Calculated properties

- BaO2 [Pnma], at 3 GPa: HSE06@PBE calculated energy band gap 5.3 eV
- Sn₂PbSrO₆ [Amm2], +3% axial strain along [010] at fixed cross-section: DFT (PBE) calculated energy band gap 1.2 eV
- LiInO2 [I41/amd]: DFT (PBE) calculated energy band gap 1.7 eV; vs expt.: optical gap = 4.0 eV (from a Tauc plot, at an unstated temperature, by diffuse reflectance, on a powder)
- Sc3AlN4 [P4/mmm], +1.2% uniaxial strain along [110]: HSEsol calculated energy band gap 1.0 eV